DFT results

Compound, Symmetry, System, Theory, Volume per atom [A^3/atom], experiment
V3B4, Immm, -, SevenNet-l3i5 (machine-learned potential), 8.6, "volume = 8.62 Å³/atom (295 K, diffraction)"
Ni2CuIn, P4/mmm, -, OFR2, 12.8, -
BaHfP2, "R-3m, no. 166", -, r²SCAN, 24.6, -
Ga4Al3NP6, "R3m, no. 160", -, HSE06, 19.0, -
SrCO3, R3m, +1% uniaxial strain along [1-100], r2SCAN+D3(BJ)-ATM, 12.7, unstrained SrCO3 (Pnma): volume = 12.84 Å³/atom (diffraction)
CaBe5P4, "P-3m1, no. 164", -, LDA, 13.4, -
Sr3GaO, "Pm-3m, no. 221", -, PBEsol, 26.2, -
Sc2As, "P4/nmm, no. 129", -, mBEEF, 20.0, -
AlGaTe2, "Cm, no. 8", -, rVV10, 31.7, -
SnGe5N8, F-43m, +1.6% biaxial strain in the (001) plane, r2SCAN+SOC, 10.6, -
W2MoNi, "P4/mmm, no. 123", -, LDA, 14.0, -
Heusler ScNi2Sn, -, -, r²SCAN, 15.0, volume = 15.10 Å³/atom (diffraction)
LaMo2Sn2C, "P4/mmm, no. 123", -, HSE06, 19.1, -
LiCaBi, "P63mc, no. 186", -, r2SCAN+D3(BJ), 31.7, -
AuAlSSe, Pm, -, vdW-DF-cx, 22.7, -
Rb2CaBrClI2, Immm, -, PBEsol, 38.9, -
Cr2Tl, "I4/mmm, no. 139", -, PBEsol, 14.6, -
GaIn3As3Sb, P3m1, -, PBEsol, 28.4, -
BeCd3Se4, "I-42m, no. 121", -, SCAN0, 24.9, -
Al4PAsSb2, "R3m, no. 160", -, r²SCAN, 25.4, -
MoRh5, P-62m, -, r2SCAN+SOC, 13.9, -
BaAuIn3, I4mm, -, r2SCAN-L, 28.4, -
VPd, "Pmma, no. 51", -, HSE06, 13.8, -
Hg2STe, "P-4m2, no. 115", +2% isotropic strain within the (001) plane, PBEsol, 30.2, -
Cs2NaAlH6, "Fm-3m, no. 225", -, LAK, 16.2, -
tellurium dioxide (TeO2), "Fdd2, no. 43", -, PBEsol, 15.6, TeO2 (P41212): volume = 14.66 Å³/atom (diffraction)
PtAg, Pm-3m, -, LAK, 17.7, -
CaYCuZn, F-43m, -, PBEsol+SOC, 21.4, -
Tl3Ga3SeS2Te3, "P1, no. 1", under 3 GPa pressure, LDA, 23.1, -
HfMnAu4, "C2/m, no. 12", -, SevenNet-l3i5 (machine-learned potential), 18.1, -
Hf2Au2CuZnAl2, P-4m2, -, HSE06, 16.9, -
nickel monoaluminide (NiAl), "Pmmn, no. 59", -, PET-MAD-S 1.6 (machine-learned potential), 12.2, NiAl (Pm-3m): volume = 11.96 Å³/atom (diffraction)